GGA-PBEsol gives AsCu3 (space group Pm-3m) (at 3 GPa) a volume of 12 Å³/atom. Experiment gives AsCu3 (P-3c1) at ambient pressure a volume of 13.48 Å³/atom (diffraction).

HISS predicts that ε-NTa (space group P-62m) (at a pressure of 4 GPa) has a volume of 11 Å³/atom. Measurements on NTa (P-62m) at ambient pressure find a volume of 11.34 Å³/atom (diffraction).

GGA-PBEsol gives GeMnRhTi (space group F-43m) a volume of 13 Å³/atom.

optPBE-vdW predicts that Al2PtRu (space group P4/mmm) has a volume of 14 Å³/atom.